First-principles data

When In₅P₄As in #119 is calculated with PBE+D4, the cell volume per atom is 26.4 Å^3/atom.
We ran LAK on NbHfCSi in #160 and found that its N(E) within ~0.2 eV of EF is 0.604 states/eV per atom and its average Fermi velocity is 4.032 10⁵ m/s.
We ran DFT (PBE) on HfTiS4 in I-4m2 and found that its theoretical energy gap is 0.00 eV.
When indium phosphide in #186 (pressurized to 10 GPa) is calculated with GW (G0W0 from PBEsol), the theoretical energy gap is 2.10 eV. When InP (P63mc) is measured, the band gap is 1.42 eV (nanostructure, 300 K, photoluminescence).
We ran hybrid DFT (HSE06) on a sheet of WSeTe and found that its theoretical Eg^dir is 1.782 eV.
We ran DFT (PBEsol) on Ta3WVC5 in R3m and found that its N(E) within ~0.2 eV of EF is 0.413 states/eV per atom.
When AlGa₅Sb₆ in #8 is calculated with revPBE, the formation energy is -0.19 eV atom⁻¹.
We ran DFT (LDA) on In4S3Te3 in Immm (at 2 GPa) and found that its lattice constant a is 4.139 Å, its b-axis length is 5.795 Å, its unit cell dimension c is 19.85 Å, its mass density is 6.546 g/cm^3, its mean nearest-neighbor separation is 2.773 Å and its avg. 1NN shell distance (In site) is 2.836 Å.
We ran PET-OMat-S (machine-learned potential) on Sn₂Zn₃Pt₃ in #6 and found that its cell volume per atom is 17.7 Å^3/atom.
When Pd₂TeSe₃ in #7 (-4.5% equibiaxial strain in (001)) is calculated with optB86b-vdW, the N(E) within ~0.4 eV of EF is 0.392 states/eV per atom.
We ran SCAN on calcium carbonate in #40 (+2% equibiaxial strain in (001)) and found that its me* is 0.66 mₑ.
When MoSSe in P63mc is calculated with TASK, the theoretical Eg^dir is 1.777 eV.